Simulation summary

| Compound | Symmetry | Case | Theory | Remark | Result | measured |
|---|---|---|---|---|---|---|
| MnI$_{2}$ (manganese iodide) | P-3m1 | isolated sheet, 1-layer slab | LDA | not the ground state | maximum local spin moment 4.218 μB | - |
| GaP | R-3m | neutral Li interstitial, 28-atom cell, Ga-rich | RPBE | doubtful: it includes the strain energy of another functional's geometry | energy of formation 0.80 eV | - |
| PdNi2 | Immm | (100) surface, 6.6 Å film | PBE | - | density of states within about 0.2 eV of the Fermi energy 1.842 states/eV per atom; spin polarisation of the electronic states near the Fermi level -76.79 %; maximum local spin moment 0.819 μB | - |
| zinc-blende GdO | - | - | PBEsol | - | density of states within about 0.4 eV of the Fermi energy 1.881 states/eV per atom; spin polarisation of the electronic states near the Fermi level -63.64 %; maximum local spin moment 6.796 μB | - |
| PdPt2Ni | Pmmm | (110) surface, 4.5 Å film | EAM (force field) | doubtful | surface energy 2.06 J/m² | - |
| MnFe6 | C2/m | (100) surface, 8.7 Å film | PET-OMat-S (machine-learned potential) | - | surface energy 2.79 J/m² | - |
| HfSSeSi$_{2}$Zr | P4mm | - | PBE | - | volume per atom 18.0 Å^3/atom | - |
| TiSnS$_{4}$ (titanium tin sulfide) | Imma | (110) slab, 7.6 Å thick film | PBE | - | ionization energy 6.20 eV | - |
| In2GaAl2Sb5 | Imm2 | (100) surface, 6.8 Å film | PBEsol | - | calculated smallest valence-to-conduction band gap at the same k-point 0.492 eV | - |
| GeHf$_{2}$O$_{16}$Si$_{4}$Sn | P-4m2 | - | PBE | - | m$_{h}$* (harmonic average over directions) 2.197 mₑ; formation energy referenced to the I-4m2 phases of HfSnSi$_{2}$O$_{8}$ and HfGeSi$_{2}$O$_{8}$ 5.030 meV atom⁻¹ | - |
| Mg$_{3}$P$_{2}$ (magnesium phosphide) | P-3m1 | (11-20) slab, 12.4 Å thick film | PBE | - | ionization energy 4.29 eV | - |
| orthorhombic GeS | - | isolated sheet, layer count 3 | vdW-DF-cx | - | E$_{vac}$ − E$_{CBM}$ 3.55 eV | GeS (Pnma): electron affinity = 4.11 eV (photoemission ionisation energy minus band gap) |
| TiCoSi | Pnma | - | PET-OMat-S (machine-learned potential) | - | volume per atom 13.0 Å^3/atom | - |
| C$_{2}$Ge$_{3}$Si$_{3}$ | P3m1 | neutral Ge vacancy (VGe) (next to 1 C), supercell size: 32 atoms, reference: pure elements | PBEsol | - | energy of formation -0.92 eV | - |
| vacancy-ordered double perovskite Cl$_{6}$Cs$_{2}$Hf(111) | - | 17.8 Å thick film | PBE | - | E$_{vac}$ − E$_{CBM}$ 2.55 eV | - |
| Al$_{5}$As$_{3}$InP$_{3}$ | P1 | - | GFN1-xTB (tight binding) | - | volume per atom 22.1 Å^3/atom | - |
| HLuS | P4/nmm | neutral H self-interstitial (H$_\text{i}$), supercell size: 24 atoms, reference: pure elements | r2SCAN | doubtful: the cell, or its vacuum, may be too small for this result | energy of formation 2.23 eV | - |
| MgHgS2 | R3m | (11-20) surface, 8.3 Å film | HSE06@PBE | - | calculated smallest valence-to-conduction band gap at the same k-point 2.580 eV | - |
| cubic BaF$_{2}$(111) | - | 14.5 Å thick film | LDA | - | calculated bandgap 6.02 eV | bulk BaF2 (Fm-3m): band gap = 10.59 eV |
| F6 Ge1 Na1 Tl1 | No. 216 | - | PET-MAD-S 1.6 (machine-learned potential) | - | bulk modulus K 35 GPa | - |
| CrTaO4 | Pmn21 | (100) surface, 6.1 Å film | PBEsol | - | E$_{vac}$ − E$_{CBM}$ 4.78 eV | - |
| Pb$_{2}$SSe(11-20) | R-3m | 8.6 Å thick film | HSE06@PBE | - | calculated bandgap 1.86 eV | bulk PbS0.5Se0.5 (alloy, Fm-3m): band gap = 0.33 eV (300 K) |
| C$_{2}$HfSi | - | (11-20) surface slab, around 10 Å in thickness, indices relative to the ordered structure's axes, outermost Hf exchanged for Ta | PBEsol | - | density of states within about 0.2 eV of the Fermi energy 0.228 states/eV per atom | - |
| KF | Fm-3m | (001) surface, 5.3 Å film | r2SCAN | doubtful: it includes the strain energy of another functional's geometry | surface energy 0.22 J/m² | - |
| intermetallic LiIn$_{2}$(0001) | P-3m1 | 14.4 Å thick film | PBE | doubtful: the k-mesh, or the interpolation on it, may be too coarse | WF 4.21 eV | - |
| Ga4SbAs3 | P-43m | - | MACE-MPA-0 (machine-learned potential) | - | polycrystalline shear modulus in the Voigt-Reuss-Hill approximation 27.67 GPa; isotropic Young's modulus in the Voigt–Reuss–Hill (VRH) scheme 70.84 GPa; formation energy referenced to the F-43m phases of GaSb and GaAs 21.41 meV atom⁻¹; Hill-averaged Poisson ratio 0.280; empirical-model Hv 4.178 GPa; polycrystalline P-wave velocity 4.190 km s⁻¹ | - |
| antifluorite Li$_{2}$Se(110) | - | 8.5 Å thick film | MS2 | - | ionization energy 5.43 eV | - |
| ScAlN$_{2}$ (scandium aluminum nitride) | Pna2$_{1}$ | neutral Al vacancy (VAl), calculated in a cell of 32 atoms | r2SCAN | - | calculated largest E$_{g}$ near the Fermi energy 1.984 eV; calculated ε(lowest unoccupied) − ε(highest occupied) 0.595 eV | - |
| Cl$_{2}$NbS$_{2}$ | C2/m | isolated sheet, 1-layer slab | SevenNet-0+D3(BJ) (machine-learned potential) | - | cleaving energy 0.31 J/m² | - |
| diamond cubic Si(110) | - | H-capped slab of thickness 9.6 Å | PBE | - | calculated smallest valence-to-conduction band gap at the same k-point 1.083 eV | bulk Si (diamond, Fd-3m): smallest direct gap = 3.4 eV (approximate) |
| Al$_{3}$As$_{2}$In$_{3}$P$_{3}$Sb | P31m | - | LDA | - | E$_{form}$ -0.27 eV per atom | - |
| Sb2S3 | C2/m | - | HSE06@PBE | - | calculated bandgap 1.40 eV | Sb2S3 (orthorhombic, Pnma): band gap = 1.7 eV (300 K) |